At the hybrid DFT (HSE06) level, the (10-10) facet of hexagonal BiNaSr (space group P-62m) (21.6 Å film) shows an E_vac − E_VBM of 3.2 eV.
According to optB88-vdW, orthorhombic Si6VW2 (space group C222) has an average DOS within approximately ±0.2 eV of the Fermi level of 0.281 states/eV per atom.
At the DFT-PBEsol level, MgCd2ZnO4 (space group Cm) shows an isotropic shear modulus μ (Hill approximation) of 25.90 GPa, a Hill Young's modulus EH of 72.27 GPa and a Poisson's ratio νH in the Hill approximation of 0.395.
According to DFT (r2SCAN), monoclinic Ga2SSe2 (space group Cm) has a calculated lowest direct band-gap energy E_dir of 1.184 eV.
At the HSE03 level, neutral silver on the molybdenum site (AgMo) in a sheet of Ag2Br6Mo (36-atom cell) shows a total spin magnetic moment of the cell of 3 μ_B and a largest on-site spin moment of 1.853 μ_B.
According to PBE0-1/3, neutral interstitial oxygen (O_i) in trigonal F6InMnV (space group P312) (27-atom cell) has a calculated widest gap in the density of states around EF of 2.062 eV, a calculated E_gap (HOMO-LUMO) of 1.219 eV, a total spin magnetic moment of the cell of 19 μ_B and a largest on-site spin moment of 4.661 μ_B.
According to DFT (r2SCAN), the (010) surface of ScAgTe2O8 (space group Cmmm) (7.1 Å film) has an electron affinity (EA) of 5.8 eV.
According to PET-MAD-S 1.6 (machine-learned potential), monoclinic AgHgLiSe4Si (space group Pc) has a V/N of 25 Å3/atom.
At the SCAN level, zinc-blende MgS shows a V/N of 23 Å3/atom. Measurements on MgS (Fm-3m) find a volume of 17.61 Å³/atom (diffraction).
According to optB88-vdW, the (110) facet of tetragonal HfScZn2 (space group P4/mmm) (6.9 Å film) (remark: doubtful: it includes the strain energy of another functional's geometry) has a surface energy γ of 1.8 J/m^2.
According to DFT (LDA), Zn substituting for Ga (site 1 of 2) in Ga3AlSb4 (space group P-4m2) (1 in 12) (remark: doubtful: it includes the strain energy of another functional's geometry) has a substitution energy E_sub of 0.6 eV.
According to PET-OMAD-S (machine-learned potential), a neutral In vacancy (2-fold site) in Rh2ZnIn5 (space group P42/m) (32-atom cell, from the pure elements) has a defect formation energy of 1.3 eV.